Calculated properties

When unstrained CoFe (Pm-3m) is measured, the saturation moment per atom is 2.4 μB (nearly complete atomic order). According to LDA, B2 CoFe (Pm-3m) ((110) biaxial strain, ε = +1.5%) has a magnetization M of 2.18 μ_B/atom.

At the WC level, Al5 As2 P1 Sb2 (I-4m2) (at the lattice parameters of Ga5PAs2Sb2) shows a harmonic average of the effective mass of holes over crystal directions of 0.224 m_0.

According to PBEsol, TlBi2 (P6/mmm) has a density of states within about 0.2 eV of the Fermi energy of 0.468 states/eV per atom and a mean carrier speed at the Fermi energy of 10.76 10⁵ m/s.

According to PBEsol+D3(BJ), Mg2 S1 Se1 (P-4m2) (-3% strain along [100], no Poisson relaxation) has a m_e* of 0.26 m_0.

According to mBEEF, MoFe2Ge (Ama2) has a magnetization M of 1.26 μ_B/atom.

According to LDA, intermetallic Ti4IrNi3 (R-3m) ((0001) biaxial strain, ε = +0.8%) has a calculated VBM–CBM gap of 0.00 eV.

In the lab, InS (Pnnm) shows a density of 5.18 g/cm³. At the HSE06 level, InS (I4/mmm) shows a unit-cell parameter a of 3.983 Å, a length of lattice vector c of 11.21 Å, a ρ of 5.487 g/cm^3 and an average distance from each atom to its closest neighbor of 2.506 Å.

According to PBEsol, Co3 Ge1 Te4 (I-42m) has an atomic volume of 23.6 Å³/atom.

As measured, unstrained MnCoSi (TiNiSi type, Pnma) has an ordered moment of 3 μB (for Mn, approximate). According to r2SCAN, orthorhombic MnCoSi (Pnma) (+1% biaxial strain in the (001) plane) has a density of states within about 0.4 eV of the Fermi energy of 0.316 states/eV per atom, an electron spin polarization in an energy window around E_F of -18.01 % and a highest spin magnetic moment among all atomic sites of 3.434 μB.

According to OFR2, scandium vanadium boride (ScV2B6) (P63/mmc) has an atomic volume of 8.4 Å³/atom.

According to r2SCAN, iron gold silicide (Fe2Au5Si) (Pbam) (at the lattice parameters of Fe2Rh5Si) has a polycrystalline P-wave velocity of 5.019 km/s, a S-wave velocity of the polycrystalline material of 1.899 km/s and a Debye temperature from elastic constants of 270.7 K.

According to PBEsol+D3(BJ), C8H6S2 (P21/c) (-1.5% uniaxial strain parallel to [001]) has a calculated lowest direct band-gap energy E_dir of 2.725 eV.

At the PBEsol level, LaCu3P2 (P-3m1) shows a calculated VBM–CBM gap of 0.00 eV.

At the OFR2 level, NbWTa2Te8 (Pmm2) (remark: doubtful: it includes the strain energy of another functional's geometry) shows a formation energy of -0.33 eV per atom.

At the r2SCAN level, Al1 Cu1 S1 Te1 (Ama2) shows a formation energy of -0.59 eV per atom.

According to PBEsol+DMFT, intermetallic PtCo3Ag3Cu (P-4m2) has a largest paramagnetic-state d-shell local moment at long times of 1.712 μB and a max. d-shell μ_inst of 1.890 μB.

At the r2SCAN level, Ca4PBiS (I4mm) (at 1 GPa) shows an atomic volume of 29.0 Å³/atom.

At the HISS level, intermetallic Mn4Pt2CuAg (C222) ((001) biaxial strain, ε = +3%) shows a calculated VBM–CBM gap of 0.00 eV.

Measurements on C4H10Br2CuN10 (P-1) find a volume of 11.06 Å³/atom (295 K, diffraction). According to r2SCAN+D3(BJ), C4H10Br2CuN10 (P-1) has an atomic volume of 10.6 Å³/atom.

At the PET-OMat-S (machine-learned potential) level, As1 Ir1 S1 (Pmn21) shows a G_VRH of 94.77 GPa, a Hill Young's modulus E_H of 234.8 GPa, a Poisson's ratio (Voigt–Reuss–Hill average) of 0.239, a polycrystalline P-wave velocity of 5.374 km/s, a S-wave velocity of the polycrystalline material of 3.148 km/s and a Debye temperature from elastic constants of 401.6 K.

At the r2SCAN level, Al1 In4 P4 Sb1 (R3m) shows a unit-cell parameter a of 4.196 Å, a length of lattice vector c of 51.77 Å, a ρ of 4.618 g/cm^3, an average distance from each atom to its closest neighbor of 2.529 Å, a shortest P–neighbor distance in the first coordination shell of 2.358 Å and a d_max from P to its first coordination shell of 2.566 Å.

At the SCAN+rVV10 level, Bi3 Sb1 Te6 (R3m) shows a calculated lowest direct band-gap energy E_dir of 0.312 eV.

According to r2SCAN+D3(BJ), palladium niobium selenide (PdNb2Se6) (C2/m) ((100) biaxial strain, ε = -1.5%) has a d_max from Se to its first coordination shell of 2.730 Å and a strain perpendicular to the (100) plane of 1.013 %.

At the r2SCAN level, Hf3NiO (Cmcm) shows a density of states within about 0.2 eV of the Fermi energy of 0.625 states/eV per atom.